DFT results

PrAlO3 (space group I4/mcm) was studied in DFT (r2SCAN), where its E_form equals -3.55 eV/atom.

Al₂SrZn₃ (space group Cmmm, #65) was studied in DFT (LDA), where its E_form equals -0.25 eV/atom.

CoGeO₆Te (space group P4̄2₁m, #113) was studied in r2SCAN+U, where its E_form equals -1.43 eV/atom.

CdIn₃₂S₃₁Sn₈ (space group P1, #1) was studied in HSEsol, where its E_form equals -0.55 eV/atom.

Within DFT (r2SCAN), CoNi₂ (space group P3̄m1, #164) is found to have an E_form of 0.00 eV/atom.

In experiments on MgCl2 (R-3m), the formation enthalpy is -640 kJ/mol (298 K, thermochemical tables). Within DFT (r2SCAN), MgCl2 (space group Pnnm) is found to have an E_form of -2.14 eV/atom.

CsTa8B2Te8 (space group P422) was studied in DFT (r2SCAN), where its E_form equals -0.61 eV/atom.

Within r2SCAN+rVV10, CaCdSe2 (space group I41/amd) is found to have an E_form of -1.48 eV/atom.

MgO₃Zn₂ (space group Cmc2₁, #36) was studied in hybrid DFT (HSE06), where its E_form equals -1.94 eV/atom.

Within DFT (r2SCAN), Al₁₀B₁₂Ba₈O₄₁ (space group P1̄, #2) is found to have an E_form of -3.08 eV/atom.

LiCu2SbO4 (space group C2/c) was studied in DFT (r2SCAN), where its E_form equals -1.30 eV/atom.

AlCu₁₄Sc (space group Pmm2, #25) was studied in DFT (r2SCAN), where its E_form equals -0.06 eV/atom.

Within DFT (r2SCAN), ordered In₀.₅Ga₀.₅O (space group R32, #155) is found to have an E_form of -1.52 eV/atom.

CuS₂Sc (space group P3m1, #156) was studied in r2SCANh, where its E_form equals -1.55 eV/atom.

ScHf4Ir2Cu3Sn5 (space group C2) was studied in DFT (r2SCAN), where its E_form equals -0.61 eV/atom.

Mg2RuRh (space group I4/mmm) was studied in DFT (r2SCAN), where its E_form equals -0.07 eV/atom.